{"compound": "Sr2RhCdN", "space_group": "P4/mmm", "system": "with the lattice vectors of Sr2RhZnN", "method": "DFT-r2SCAN", "elastic constant C33 [GPa]": 284.7, "elastic constant C44 [GPa]": 34.70, "Poisson's ratio (Hill average)": 0.288, "longitudinal speed of sound in a polycrystal [km/s]": 4.568, "transverse speed of sound in a polycrystal [km/s]": 2.492, "elastic Debye temperature [K]": 295.0}
{"compound": "Lu2MnIr4As3", "space_group": "P-4m2", "method": "DFT-PBEsol", "remark": "not the ground state", "density of states within about 0.2 eV of the Fermi level [states/eV per atom]": 0.506, "spin polarisation near the Fermi level [%]": 4.71, "largest spin moment on one atom [μB]": 2.034}
{"compound": "Sr2GeO4", "space_group": "P21/c", "method": "DFT-r2SCAN", "lattice constant a [Å]": 5.854, "lattice constant b [Å]": 7.234, "lattice constant c [Å]": 11.11, "density [g/cm³]": 4.939, "mean distance to the nearest neighbour [Å]": 1.959, "β of the conventional cell [°]": 116.9}
{"compound": "B2 YPd", "method": "WC", "calculated band gap [eV]": 0.00}
{"compound": "Zr5GaGe2", "space_group": "I4/mcm", "method": "DFT-r2SCAN", "density [g/cm³]": 7.053, "mean distance to the nearest neighbour [Å]": 2.803, "lattice constant a [Å]": 10.77, "lattice constant c [Å]": 5.448, "mean distance from the Ge site to its 10 nearest neighbours [Å]": 2.972}
{"compound": "H6VO3F3", "space_group": "R3m", "system": "at 3 GPa", "method": "DFT-HSE06", "largest spin moment on one atom [μB]": 1.531}
{"compound": "MnCo4Ge6", "space_group": "I-42m", "method": "DFT-PBEsol", "elastic constant C13 [GPa]": 98.46, "elastic constant C33 [GPa]": 259.3, "elastic constant C44 [GPa]": 84.03, "largest spin moment on one atom [μB]": 3.974, "Poisson's ratio (Hill average)": 0.284, "longitudinal speed of sound in a polycrystal [km/s]": 5.681}
{"compound": "C7H7ClO4", "space_group": "P-1", "system": "at 1 GPa", "method": "rVV10", "remark": "without LO-TO splitting", "top optical phonon [cm⁻¹]": 3432}
{"compound": "CrFe2Ru", "space_group": "I4/mmm", "method": "MACE-MPA-0 (machine-learned potential)", "shear modulus (Hill average) [GPa]": 83.60, "Young's modulus (Hill average) [GPa]": 210.7, "elastic constant C11 [GPa]": 195.5, "elastic constant C12 [GPa]": 121.2, "elastic constant C13 [GPa]": 112.2, "elastic constant C33 [GPa]": 237.4}
{"compound": "CsAlSe2", "space_group": "C2/c", "method": "DFT (LDA)", "hole mass (harmonic mean over directions) [m_e]": 1.446}
{"compound": "Mg2PdAl", "space_group": "P4/mmm", "method": "SevenNet-0 (machine-learned potential)", "remark": "without LO-TO splitting", "top optical phonon [cm⁻¹]": 309}
{"compound": "RbCaSbI6", "space_group": "P312", "method": "DFT-PBEsol", "mean electron mass [electron masses]": 0.98}
{"compound": "Zn5CdB2P2O14", "space_group": "P1", "method": "GLLB-SC", "mean electron mass [electron masses]": 0.48}
{"compound": "PbHfO3", "space_group": "Amm2", "method": "DFT-r2SCAN", "calculated band gap [eV]": 3.12, "lab value": "PbHfO3 (perovskite, Pbam): band gap = 3.4 eV (optical measurement)"}
{"compound": "La2W", "space_group": "I4/mmm", "method": "PET-MAD-S 1.6 (machine-learned potential)", "elastic constant C11 [GPa]": 76.37, "elastic constant C12 [GPa]": 25.87, "elastic constant C13 [GPa]": 18.54, "elastic constant C33 [GPa]": 99.23, "elastic constant C44 [GPa]": -2.88}
{"compound": "Zn7CuO8", "space_group": "P4/mmm", "method": "r2SCAN+rVV10", "volume [Å³ per atom]": 9.6}